Crystal & Space group & System & Method & Volume [Å³ per atom] & observed \\
\hline
stannite Ag$_{2}$ZnSiSe$_{4}$ & - & - & HSE06 & 24.4 & - \\
Ba$_{4}$H$_{4}$At$_{3}$I & I4mm, No. 107 & - & PET-MAD-S 1.6 (machine-learned potential) & 31.2 & - \\
Ta2Se5 & Cmmm & - & HSE06 & 28.1 & - \\
lanthanum disilicide (LaSi$_{2}$) & P6/mmm, No. 191 & - & r²SCAN & 21.7 & - \\
CuAgCdSnS$_{2}$Te$_{2}$ & C2, No. 5 & - & r²SCAN & 27.1 & - \\
Pt$_{2}$IrCu$_{3}$ & P4/mmm, No. 123 & - & r2SCAN+D3(BJ) & 13.1 & - \\
LiNa$_{2}$BiBr$_{6}$ & R3, No. 146 & - & r2SCAN+D3(BJ)-ATM & 30.2 & - \\
AlB2-type magnesium diboride & - & +3% [11-20] uniaxial strain & PBEsol & 9.7 & unstrained MgB2 (P6/mmm): volume = 9.68 Å³/atom (diffraction) \\
Ga$_{2}$NP & R3m, No. 160 & +3% biaxial strain parallel to (0001) & LDA & 16.0 & - \\
AuCuIn$_{2}$O$_{4}$ & P-6m2, No. 187 & at a pressure of 4 GPa & HISS & 13.6 & - \\
Cd3Hg2Se5 & I-4m2 & -1% uniaxial strain along [100] & MACE-MPA-0+D3(BJ) (machine-learned potential) & 29.2 & - \\
AgAlTe2 & I-42d & -1.6% uniaxial strain along [110] & PET-OMAD-S (machine-learned potential) & 29.9 & unstrained AgAlTe2 (I-42d): volume = 29.31 Å³/atom (diffraction) \\
Zn$_{2}$Be$_{3}$Te$_{5}$ & I-4m2, No. 119 & - & r²SCAN & 24.9 & - \\
KSbS$_{2}$ & C2/c, No. 15 & - & PET-MAD-S 1.6 (machine-learned potential) & 29.8 & - \\
In$_{5}$SnSb$_{3}$Te & P1, No. 1 & - & MACE-MPA-0+D3(BJ) (machine-learned potential) & 35.1 & - \\
stannite-type Cu2HgSnTe4 & - & under biaxial strain of +0.75% in the (001) plane & r2SCAN+D3(BJ)-ATM & 30.0 & - \\